{"formula": "Pt4SrAs6", "sg": "C2/c", "case": "S substitutional on As (site 1 of 3), 1 in 24", "xc": "DFT (r2SCAN)", "calculated largest eigenvalue gap in the neighborhood of the Fermi level [eV]": 0.226, "calculated gap between the highest occupied and lowest unoccupied levels [eV]": 0.000}
{"formula": "K3OBr", "sg": "P4/mbm", "case": "neutral Br vacancy, 30-atom cell", "xc": "hybrid DFT (HSE06)", "calculated largest eigenvalue gap in the neighborhood of the Fermi level [eV]": 0.872, "calculated gap between the highest occupied and lowest unoccupied levels [eV]": 0.396, "total magnetic moment per cell [Bohr magnetons]": 1, "maximum local spin moment [Bohr magnetons]": 0.014}
{"formula": "cubic perovskite CdCsCl3", "case": "neutral interstitial Cs, 40-atom cell", "lab value": "undoped CdCsCl3 (P63/mmc): optical gap 4.75 eV (optical absorption)", "xc": "hybrid DFT (HSE06)", "calculated largest eigenvalue gap in the neighborhood of the Fermi level [eV]": 3.215, "calculated gap between the highest occupied and lowest unoccupied levels [eV]": 0.000}
{"formula": "Cd2SSe", "sg": "P-4m2", "xc": "HSEsol", "calculated largest eigenvalue gap in the neighborhood of the Fermi level [eV]": 1.561, "calculated gap between the highest occupied and lowest unoccupied levels [eV]": 1.561}
{"formula": "SnGeSe4", "case": "Bi substitutional on Sn in a sheet, 1 in 4", "xc": "EV93", "calculated largest eigenvalue gap in the neighborhood of the Fermi level [eV]": 0.577, "calculated gap between the highest occupied and lowest unoccupied levels [eV]": 0.000}
{"formula": "MoOCl3", "sg": "C2", "case": "P substitutional on O, 1 in 6", "xc": "hybrid DFT (HSE06)", "calculated largest eigenvalue gap in the neighborhood of the Fermi level [eV]": 1.995, "calculated gap between the highest occupied and lowest unoccupied levels [eV]": 1.995, "total magnetic moment per cell [Bohr magnetons]": 5, "maximum local spin moment [Bohr magnetons]": 0.849}
{"formula": "rhombohedral BaTiO3", "sg": "R3m", "case": "Si substituting for Ti, 11.1% Si", "lab value": "undoped BaTiO3 (phase not stated): band gap 3.41 eV (polycrystal, thermal gap extrapolated to 0 K from high-temperature redox enthalpies, high-temperature equilibrium conductivity)", "xc": "DD-RSH-CAM", "calculated largest eigenvalue gap in the neighborhood of the Fermi level [eV]": 5.276, "calculated gap between the highest occupied and lowest unoccupied levels [eV]": 5.276}
{"formula": "Cu2PtC6N8H6", "sg": "P-3m1", "xc": "PBE0-1/3", "calculated largest eigenvalue gap in the neighborhood of the Fermi level [eV]": 5.432, "calculated gap between the highest occupied and lowest unoccupied levels [eV]": 5.432}
{"formula": "RhYSr3O6", "sg": "R-3c", "case": "Ir substitutional on Rh, 1 in 4", "xc": "hybrid DFT (HSE06)", "calculated largest eigenvalue gap in the neighborhood of the Fermi level [eV]": 3.757, "calculated gap between the highest occupied and lowest unoccupied levels [eV]": 3.757}
{"formula": "macedonite (TiPbO3)", "xc": "WC", "calculated largest eigenvalue gap in the neighborhood of the Fermi level [eV]": 1.772, "calculated gap between the highest occupied and lowest unoccupied levels [eV]": 1.772}
{"formula": "W4S7Te", "sg": "Pm", "xc": "optB88-vdW", "calculated largest eigenvalue gap in the neighborhood of the Fermi level [eV]": 0.818, "calculated gap between the highest occupied and lowest unoccupied levels [eV]": 0.818}
{"formula": "Sn2Zn3MgO8", "sg": "Imm2", "xc": "hybrid DFT (HSE06)", "calculated largest eigenvalue gap in the neighborhood of the Fermi level [eV]": 3.051, "calculated gap between the highest occupied and lowest unoccupied levels [eV]": 3.051}